DFT results

half-Heusler LiPZn, at 9 GPa by r2SCAN meta-GGA → calculated band gap 1.4 eV [observed: LiPZn (F-43m) at ambient pressure: band gap = 2.04 eV (direct)]
Al2B in No. 164 by PET-OMat-S (machine-learned potential) → lowest optical phonon at the zone centre (negative if imaginary) 98.98 cm⁻¹
Cd2MgS2Se in No. 119 by HSE06 hybrid DFT → calculated band gap 2.4 eV
Au3SbSe4 in No. 215 by r2SCAN meta-GGA → volume 24 Å³/atom
CaCd2O4Rb2 in No. 12 by DFT (PBEsol) (remark: without LO-TO splitting) → highest zone-center phonon 500 cm-1
IrSn2 in No. 225 by HSE12 → volume 21 Å³/atom [observed: volume = 21.22 Å³/atom (diffraction)]
HfCoCuSi2 in I-4m2 by r2SCAN+rVV10 → formation energy -0.5 eV/atom
Na3Bi2SbTe6 in C2/m by AM05 → electron effective mass 0.14 m_e